Computed values

Calculations on Hf2Ta5N7 (space group C2/m) with PET-OMAD-S (machine-learned potential) yield an incompressibility of 290 GPa.
With DFT-PBE, we obtain for wurtzite InP an incompressibility of 59 GPa. Measurements on InP (F-43m) find a bulk modulus of 72.9 GPa.
With MACE-MPA-0 (machine-learned potential), we obtain for TaMoO4 (space group P2_1/c) an incompressibility of 227 GPa.
Calculations on TmAg2B2C (space group I4/mmm) with SevenNet-l3i5 (machine-learned potential) yield an incompressibility of 150 GPa.
Calculations on ZnAl7 (space group P4/mmm) with PET-OMAD-S (machine-learned potential) yield an incompressibility of 76 GPa.
Calculations on Hg5S2Se2Te (space group R3m) with PET-OMat-S (machine-learned potential) yield an incompressibility of 41 GPa.
Calculations on WSe3 (space group Pm-3m) with DFT-PBEsol yield an incompressibility of 84 GPa.
Calculations on MnB2 (space group P6/mmm) with SevenNet-l3i5 (machine-learned potential) (remark: not the ground state) yield an incompressibility of 216 GPa. Measurements on it find a bulk modulus of 169.9 GPa (powder, X-ray diffraction in a diamond anvil cell).